{"formula": "PbZnSeTe", "sg": "P2/m, #10", "xc": "PET-OMat-S (machine-learned potential)", "remark": "without LO-TO splitting", "maximum zone-center phonon frequency (no LO-TO splitting) [cm-1]": 169}
{"formula": "Ru2Te", "sg": "P6_3/mmc, #194", "xc": "SevenNet-l3i5 (machine-learned potential)", "Hill-averaged shear modulus G_H [GPa]": 22.73, "aggregate Young's modulus Y (VRH) [GPa]": 64.95, "C11 [GPa]": 160.1, "C12 [GPa]": 150.4, "C13 [GPa]": 126.2, "C33 [GPa]": 264.4}
{"formula": "GaBPAs", "sg": "R3m", "case": "+1.2% biaxial strain in the (0001) plane", "xc": "optB88-vdW", "V/N [A^3/atom]": 18.1}
{"formula": "Pb2CdSnTe4", "sg": "R3m", "case": "-1% uniaxial strain along [0001]", "xc": "hybrid DFT (HSE06)", "remark": "doubtful: the cell may not be fully relaxed", "avg. NN distance r_NN [Å]": 3.151, "shortest Cd–neighbor distance in the first coordination shell [Å]": 3.058, "longest Cd–X distance (X = first-shell neighbor) [Å]": 3.100}
{"formula": "TaMoN", "sg": "P4/nmm", "xc": "DFT (r2SCAN)", "V/N [A^3/atom]": 12.4, "experiment": "volume 12.34 Å³/atom (diffraction)"}
{"formula": "Hf4CrAlN2", "sg": "P-6m2, #187", "xc": "MACE-MPA-0 (machine-learned potential)", "V/N [A^3/atom]": 15.3}
{"formula": "YBiO2Se", "sg": "Cmcm, #63", "case": "biaxial ε_∥ = +2.4%, (100) plane", "xc": "hybrid DFT (HSE06)", "longest O–X distance (X = first-shell neighbor) [Å]": 2.283, "strain perpendicular to the (100) plane [%]": -1.223}
{"formula": "PbSnO3", "sg": "C2/m", "case": "-1.5% biaxial strain in the (001) plane", "xc": "rev-vdW-DF2", "V/N [A^3/atom]": 15.4, "experiment": "unstrained PbSnO3 (Fd-3m): volume 15.39 Å³/atom (diffraction)"}